Computed values

compound	symmetry	case	theory	remark	result	experiment
Pt₃Ni (112̄0)	R3̄m	slab thickness = 8.2 Å	HSE03	-	magnetic moment 0.65 μB/atom	-
BaLa2Se3	P-3m1	(10-10) surface, 7.5 Å film	HSE06	-	computed band gap Eg 0.00 eV	-
CrPt₉Ga₂	P4/mmm	Cd_Ga, 1 out of 8	r2SCAN	-	energy of substitution 0.78 eV	-
Fe₄Pd₅	I4/mmm	Cr_Fe, 1 out of 12	r2SCAN	-	cell length a 8.019 Å; c 3.922 Å; ⟨dNN⟩ (dopant site, 12-fold coordination) 2.723 Å; relative change in volume per atom 0.859 %	-
AuAg3	C2/m	(010) surface, 4.3 Å film	r2SCAN	-	density of states within about 0.2 eV of the Fermi energy 0.273 states/eV per atom	-
fcc Fe	Fm3̄m	Zn_Fe, 1 out of 27	HSE06	doubtful: it includes the strain energy of another functional's geometry	energy of substitution 0.04 eV	-
MgAg₂SiS₄ (100)	I4̄2m	slab thickness = 8.2 Å	r²SCAN+D3(BJ)	-	ionisation energy 5.82 eV	-
Pb₂SSe (110)	I4₁/amd	slab thickness = 8.5 Å	r2SCAN	-	computed band gap Eg 1.51 eV	bulk PbS0.5Se0.5 (alloy, Fm-3m): band gap 0.33 eV (300 K)
Nb3V5	Cmmm	(100) surface, 7.8 Å film	PET-OMat-S (machine-learned potential)	-	γ_surf 2.25 J/m2	-
Nb₂VMoCr₈	P4̄m2	-	r2SCAN	-	density of states within about 0.4 eV of the Fermi energy 1.163 states/eV per atom; NbVCr₄–NbMoCr₄ mixing energy (F4̄3m endmembers as reference) 0.078 meV atom⁻¹	-
Mg₆GaSn	P4/mmm	Al_Sn, 1 out of 8	PET-OMat-S (machine-learned potential)	-	energy of substitution 0.57 eV	-
rhombohedral LaCuO₃	-	Te_Cu, 1 out of 8	r²SCAN+SOC	doubtful: it includes the strain energy of another functional's geometry	energy of substitution -2.32 eV	-
ferroelectric LiTaO3	R3c	Al substituting for Li, 1 in 8	r²SCAN+D3(BJ)	doubtful: the moment doesn't fit the electron count, so bands are partly filled on this k-mesh	net μ_spin per cell 0.740 μB; highest spin magnetic moment among all atomic sites 0.084 μB	-
Ti₂C (100)	Pnma	slab thickness = 14.9 Å	r2SCAN	-	average nearest-neighbour interatomic distance 2.098 Å; film thickness t from the outermost nuclear positions 14.08 Å; shortest nearest-neighbor distance 2.029 Å	-
half-Heusler MgPdSb (110)	-	slab thickness = 19.9 Å	HISS	-	work function φ 4.57 eV	-
Pd8Cu2In	C2/m	(100) surface, 13.2 Å film	r2SCAN	doubtful	density of states within about 0.2 eV of the Fermi energy 0.826 states/eV per atom	-
YMgZn₁₁	P1	near configuration	MACE-MPA-0 (machine-learned potential)	doubtful: the cells may differ in a second way, such as a distortion that only some of them made, so their differences needn't come from the stated change	energy of the pair relative to the two isolated defects 0.075 eV	-
CuAu-type NiPt	-	Mo_Pt, 1 out of 16	PBEsol+DMFT	-	long-time d-shell moment in the paramagnet (maximum over sites) 0.293 μB; largest instantaneous d-shell magnetic moment 1.808 μB	-
Cs2GeF2Cl4	I4/mmm	Ga substituting for Ge, 1 in 4	PET-OMat-S (machine-learned potential)	-	energy of substitution 0.43 eV	-
Hf₃ZrC₂Sn₂	P3m1	-	r2SCAN	-	cell length a 3.344 Å; c 14.46 Å; crystallographic density Dx 10.53 g/cm^3; average nearest-neighbour interatomic distance 2.479 Å; shortest nearest-neighbor distance 2.267 Å	-
Mg2Pt9Ga	P4/mmm	neutral Pt vacancy (site 4 of 4), 24-atom cell, from the pure elements	TPSS	doubtful: it includes the strain energy of another functional's geometry	E_form 1.45 eV	-
CaTiF₆ (100)	C2/m	slab thickness = 4.1 Å	r²SCAN+rVV10	-	computed minimum direct energy gap 5.167 eV	-
ZrTi2Pt9	P4/mmm	Ta substituting for Ti, 1 in 4	HSE06	doubtful: the average over energy may be far from the value at the Fermi level itself, and can even change the other way	density of states within about 0.4 eV of the Fermi energy 0.491 states/eV per atom	-
Ti₄Mn₂Rh₄Au₂AlGa₃	Fmm2	-	r2SCAN	-	volume 14.2 Å^3/atom	-